First-principles data

crystal & space group & system & experiment & theory & remark & result \\
\hline
K$_{2}$AgAs & Cmcm & at 300 K & - & r2SCAN+rVV10 & - & lattice thermal conductivity 1.5 W/(m K); isotopically pure lattice thermal conductivity 1.5 W/(m K); lattice thermal conductivity in 100 nm grains 1.3 W/(m K); lattice thermal diffusivity 1.1 mm²/s; isochoric heat capacity 1.39 MJ/(m³ K); heat capacity weighted anharmonic linewidth percent of frequency 3.0 \\
francisite-type BiCu$_{3}$O$_{2}$(SeO$_{3}$)$_{2}$I & - & at 300 K & - & r2SCAN+rVV10 & - & frequency below which heat is carried (50%) 39 cm-1; frequency below which heat is carried (90%) 207 cm-1 \\
Sr3GeO5 & I4cm & - & - & r²SCAN & - & spontaneous polarisation 7.3 μC/cm²; switching barrier upper bound 0.3 meV/atom; polar well depth upper bound 0.3 meV/atom; ideal switching field upper bound 0.7 MV/cm; non-polar reference's energy above the crystal 0.3 meV/atom \\
Gd$_{6}$WO$_{12}$ & R$\bar{3}$ & - & - & PBEsol+U & without LO-TO splitting & top optical phonon 773 cm⁻¹ \\
LiTl$_{2}$RhBr$_{6}$ & P$\bar{3}$m1 & - & - & r2SCAN+rVV10 & without LO-TO splitting & top optical phonon 313 cm⁻¹ \\
Si & Ia$\bar{3}$ & - & Debye temperature = 517 K (polycrystal, calorimetric, low-temperature heat capacity) & r²SCAN & - & highest phonon frequency 474 cm-1; mean phonon frequency 314 cm-1; Debye temperature of the mean phonon frequency 602 K; widest phonon gap 0 cm-1; zero point energy 58.3 meV/atom; isochoric specific heat at 298 K 0.721 J/(g K) \\
SrCuAlSe3 & P21/m & - & - & r²SCAN & - & electron Frohlich coupling 1.37; electron polaron binding 40 meV; electron polaron mass 0.72 m_e; hole Frohlich coupling 1.97; hole polaron binding 58 meV; hole polaron mass 1.4 m_e \\
ZnNiFe4O8 & R3m & at 300 K & - & r2SCAN+U & - & lattice thermal conductivity (a) 6.5 W/(m K); lattice thermal conductivity (b) 6.5 W/(m K); lattice thermal conductivity (c) 4.1 W/(m K) \\
CoV3O8 & P1 & - & - & r2SCAN+U & - & highest phonon frequency 1026 cm-1; highest longitudinal phonon frequency at gamma 1019 cm-1; mean phonon frequency 396 cm-1; Debye temperature of the mean phonon frequency 759 K; widest phonon gap 32 cm-1; zero point energy 73.6 meV/atom \\
TlTaWO$_{6}$ & Ima2 & - & - & r²SCAN & - & energy of formation -2.46 eV per atom \\
rutile-type IrO$_{2}$ & - & - & resistivity = 49 μΩ cm (rutile, 300 K) & r²SCAN & - & resistivity at 300 K 8.6 μΩ cm \\
AgCuHgGeSe4 & I-4 & - & - & r2SCAN+rVV10 & - & vibrational free energy (50 K) 23 meV/atom; vibrational free energy (100 K) 15 meV/atom; vibrational free energy (200 K) -13 meV/atom; vibrational free energy (298 K) -52 meV/atom; vibrational free energy (600 K) -215 meV/atom; vibrational free energy (1000 K) -491 meV/atom \\
wurtzite BeO & P63mc & at 600 K & - & r²SCAN & - & frequency below which heat is carried (50%) 400 cm-1; frequency below which heat is carried (90%) 570 cm-1 \\
Cu2ZrSe3 & C2/m & holes & - & r2SCAN + SOC & The undoped crystal's own electrons and holes change the coefficient by 10 μV/K or more up to 10¹⁸ per cm³ at 600 K and up to 10¹⁹ at 900 K, and the second set's often at heavier doping and lower temperature too. Those values, of which some even have their sign reversed, hang on the gap, and on giving electrons and holes the same relaxation time. r2SCAN usually makes a gap too narrow. HSE06 gives these bands a gap of 1.01 eV & Seebeck coefficient at 900 K (doping 1e+18 per cm³) -79 μV/K; Seebeck coefficient at 900 K (doping 1e+19 per cm³) 166 μV/K; Seebeck coefficient at 900 K (doping 1e+20 per cm³) 317 μV/K; Seebeck coefficient at 900 K (doping 1e+21 per cm³) 163 μV/K \\
A-type Pr$_{2}$O$_{3}$ & - & at 300 K & - & r²SCAN & - & cubic forces at classical thermal displacements percent of harmonic 16; four phonon percent of heat carrying phonons scattering 14; tunnelling percent of conductivity 5 \\
Fe2BP3O12 & P63/m & - & - & r2SCAN+U & - & percent change of axes for 1 percent of volume (a) 0.39; percent change of axes for 1 percent of volume (c) 0.23 \\
SrTiGeO$_{5}$ & P2$_{1}$/c & at 600 K & - & r²SCAN & - & lattice thermal conductivity 2.4 W/(m K); isotopically pure lattice thermal conductivity 2.4 W/(m K); lattice thermal conductivity in 100 nm grains 2.2 W/(m K); lattice thermal diffusivity 0.81 mm²/s; isochoric heat capacity 2.98 MJ/(m³ K); heat capacity weighted anharmonic linewidth percent of frequency 5.7 \\
KYbSe$_{2}$ & R$\bar{3}$m & - & - & r2SCAN+rVV10 & - & nearest neighbours (Yb–Se) 2.85 Å; nearest neighbours (K–Se) 3.27 Å \\
BiAlO$_{3}$ & Pcca & at 300 K & - & r²SCAN & - & lattice thermal conductivity 4.4 W/(m K); isotopically pure lattice thermal conductivity 4.4 W/(m K); lattice thermal conductivity in 100 nm grains 3.3 W/(m K); lattice thermal diffusivity 1.9 mm²/s; isochoric heat capacity 2.32 MJ/(m³ K); heat capacity weighted anharmonic linewidth percent of frequency 2.1 \\
Sr2Hf3O8 & C2/m & electrons & - & r2SCAN + SOC & - & Seebeck coefficient at 600 K (doping 1e+18 per cm³) -681 μV/K; Seebeck coefficient at 600 K (doping 1e+19 per cm³) -483 μV/K; Seebeck coefficient at 600 K (doping 1e+20 per cm³) -289 μV/K; Seebeck coefficient at 600 K (doping 1e+21 per cm³) -122 μV/K \\
MgSiAsP & I2$_{1}$2$_{1}$2$_{1}$ & - & - & r²SCAN & signs depend on the cell's orientation & electrons' part of the Pockels coefficient (r63) 2.97 pm/V; electrons' part of the Pockels coefficient (r41) 2.83 pm/V; electrons' part of the Pockels coefficient (r52) 2.84 pm/V \\
InB$_{5}$O$_{8}$(OH)$_{2}$ & C2 & at 600 K & - & r²SCAN & - & cubic forces at classical thermal displacements percent of harmonic 15; four phonon percent of heat carrying phonons scattering 14; tunnelling percent of conductivity 16 \\
WMoSeS$_{3}$ & P3m1 & electron carriers & - & r2SCAN + SOC & The undoped crystal's own electrons and holes change the coefficient by 10 μV/K or more up to 10¹⁸ per cm³ at 900 K, and the second set's often at heavier doping and lower temperature too. Those values hang on the gap, and on giving electrons and holes the same relaxation time. r2SCAN usually makes a gap too narrow. HSE06 gives these bands a gap of 1.08 eV & Seebeck coefficient at 300 K (doping 1e+18 per cm³) -479 μV/K; Seebeck coefficient at 300 K (doping 1e+19 per cm³) -281 μV/K; Seebeck coefficient at 300 K (doping 1e+20 per cm³) -93 μV/K; Seebeck coefficient at 300 K (doping 1e+21 per cm³) -60 μV/K \\
InNbO$_{3}$ & R$\bar{3}$ & electron carriers & - & r2SCAN + SOC & The undoped crystal's own electrons and holes change the coefficient by 10 μV/K or more up to 10¹⁸ per cm³ at 900 K, and the second set's often at heavier doping and lower temperature too. Those values hang on the gap, and on giving electrons and holes the same relaxation time. r2SCAN usually makes a gap too narrow. HSE06 gives these bands a gap of 1.53 eV & highest power factor over relaxation time (300 K) 32 ×10¹⁰ W/(m K² s); highest power factor over relaxation time (600 K) 40 ×10¹⁰ W/(m K² s); highest power factor over relaxation time (900 K) 42 ×10¹⁰ W/(m K² s) \\
dehydrated K-natrolite (K$_{2}$Al$_{2}$Si$_{3}$O$_{10}$) & - & - & - & r²SCAN & - & strongest Raman line 455 cm-1; strongest Raman line percent of area 18; strongest Raman line efficiency 13 ×10⁻⁹ per cm per sr; total Raman efficiency 71 ×10⁻⁹ per cm per sr; mean electronic permittivity 2.29 \\
Zr3Ni4Sb2As2 & I-42m & electrons & - & r2SCAN + SOC & The undoped crystal's own electrons and holes change the coefficient by 10 μV/K or more up to 10¹⁸ per cm³ at 600 K and up to 10¹⁹ at 900 K, and the second set's often at heavier doping and lower temperature too. Those values hang on the gap, and on giving electrons and holes the same relaxation time. r2SCAN usually makes a gap too narrow. HSE06 gives these bands a gap of 0.75 eV & Seebeck coefficient at 300 K (doping 1e+18 per cm³) -436 μV/K; Seebeck coefficient at 300 K (doping 1e+19 per cm³) -249 μV/K; Seebeck coefficient at 300 K (doping 1e+20 per cm³) -137 μV/K; Seebeck coefficient at 300 K (doping 1e+21 per cm³) -63 μV/K \\
Sr$_{2}$Re$_{6}$S$_{11}$ & R$\bar{3}$c & at 600 K & - & r²SCAN & - & median free path (heat carriers) 22 nm; median speed (heat carriers) 1.9 km/s; median lifetime (heat carriers) 10 ps \\
BaYbSi$_{4}$N$_{7}$ & P6$_{3}$mc & at 600 K & - & r²SCAN & - & lattice thermal conductivity within one 100 nm grain (a) 3.6 W/(m K); lattice thermal conductivity within one 100 nm grain (b) 3.6 W/(m K); lattice thermal conductivity within one 100 nm grain (c) 3.8 W/(m K) \\
CuAl3P2Se2 & P-4m2 & - & - & r²SCAN & - & mean on site force constant (Cu) 66 N/m; mean on site force constant (Al) 173 N/m; mean on site force constant (P) 198 N/m; mean on site force constant (Se) 152 N/m \\
MgSn(PO4)2 & C2/m & at 600 K & - & r²SCAN & - & median speed (heat carriers along the best direction) 2.6 km/s; median lifetime (heat carriers along the best direction) 2.7 ps \\
Ag$_{2}$SiF$_{6}$ & C2/m & p-type conduction & - & r2SCAN + SOC & The holes are so heavy that they may hop rather than move in bands, which the calculation assumes & Seebeck coefficient at 300 K (doping 1e+18 per cm³) 837 μV/K; Seebeck coefficient at 300 K (doping 1e+19 per cm³) 639 μV/K; Seebeck coefficient at 300 K (doping 1e+20 per cm³) 441 μV/K; Seebeck coefficient at 300 K (doping 1e+21 per cm³) 250 μV/K \\
LuTe$_{3}$ & Cmcm & p-type conduction & - & r2SCAN + SOC & The undoped crystal's own electrons and holes change the coefficient by 10 μV/K or more up to 10²⁰ per cm³ at 300 K, up to 10²¹ at 600 K and up to 10²¹ at 900 K, and the second set's often at heavier doping and lower temperature too. Those values, of which some even have their sign reversed, hang on the overlap, and on giving electrons and holes the same relaxation time. r2SCAN can close a real gap & Seebeck coefficient at 900 K (doping 1e+18 per cm³) -10 μV/K; Seebeck coefficient at 900 K (doping 1e+19 per cm³) -10 μV/K; Seebeck coefficient at 900 K (doping 1e+20 per cm³) -10 μV/K; Seebeck coefficient at 900 K (doping 1e+21 per cm³) -13 μV/K \\